DFT results

RuRh(10-10) [P-3m1], 9.3 Å thick | HSE06 | work function: 4.86 eV
La2AgCu3 [Fmmm], Pd substituting for Ag, 1 in 6 | AM05 | density of states within about 0.4 eV of the Fermi level: 0.667 states/eV per atom
LaBiPbSnO6 [R3] | PBEsol+D3 | mean electron mass: 0.86 m_e
MgAl2GeN4 [Pm] | HSE06 | calculated widest gap near the Fermi level: 3.695 eV | calculated gap between filled and empty levels: 3.695 eV
Ti3Sb [I4/mcm] | PET-OMAD-S (machine-learned potential) | volume: 17.6 Å³/atom; vs observed: Ti3Sb (Pm-3n): volume = 17.76 Å³/atom (diffraction)
Nb3Pd [Cmmm] | HSE06 | density of states within about 0.2 eV of the Fermi level: 0.674 states/eV per atom | mean Fermi velocity: 5.677 10⁵ m/s
GaB3N3P [P3m1] | HSE06 | volume: 8.6 Å³/atom
Hf2Mo2C3(001) [C2/m], 15.6 Å thick | r2SCAN | surface energy: 2.38 J/m2